First-principles data

Crystal & Space group & Case & Method & Calculated band gap [eV] & measured \\
\hline
PbZrS$_{3}$ & Pnma, no. 62 & biaxial ε$_{∥}$ = -1.2%, (010) plane & DFT-PBE & 1.3 & - \\
LiInO2 & Cmmm & - & HSE06@PBE & 2.8 & LiInO2 (tetragonal, I41/amd): band gap 4.0 eV (powder, UV-vis diffuse reflectance) \\
NbSiC$_{2}$ & P3m1, no. 156 & - & RPBE & 0.0 & - \\
GeSi$_{3}$C$_{3}$Sn & P3m1, no. 156 & +1% strain along the [1$\bar{1}$00] axis, no transverse cell relaxation & DFT-PBEsol & 0.0 & - \\
Hf$_{3}$Si$_{3}$N$_{8}$ & R3, no. 146 & - & HSE06@PBE & 4.0 & - \\
rutile ZnF2 & P42/mnm & - & hybrid DFT (HSE06) & 6.1 & band gap 7.0 eV \\
zincblende BP & F$\bar{4}$3m, no. 216 & biaxial ε$_{∥}$ = -3%, (111) plane & PBE0 & 2.4 & unstrained BP (F-43m): band gap 2.1 eV \\
MgSO & R3m, no. 160 & - & DFT-PBEsol & 0.0 & - \\
ZnSnO$_{2}$ & P4mm, no. 99 & pressurized to 2 GPa & HSE03+SOC & 1.6 & - \\
B$_{2}$NP & P$\bar{6}$m2, no. 187 & - & r2SCAN+D3(BJ) & 0.6 & - \\
ordered GaTe$_{0.5}$Se$_{0.5}$ & P$\bar{3}$m1, no. 164 & ε_[1$\bar{1}$00] = +0.75%, uniaxial & PBE0 & 1.8 & GaTe0.5Se0.5 (alloy, monoclinic, C2/m): band gap 1.8 eV (nanostructure, photoluminescence) \\
Li$_{4}$CuCoO$_{4}$ & P2/m, no. 10 & - & revPBE & 0.0 & - \\
Li2SrMgP2O8 & P-3 & - & HSE06@PBE & 7.5 & - \\
GaN & - & ε_[0001] = -1%, uniaxial & HSE06@PBE & 3.3 & unstrained GaN (2H, P63mc): band gap 3.44 eV (direct) \\
YNbSe4 & P-4m2 & - & revTPSS & 0.0 & - \\
Mg$_{2}$ZrTiO$_{6}$ & I4/m, no. 87 & - & DFT-PBEsol & 2.6 & - \\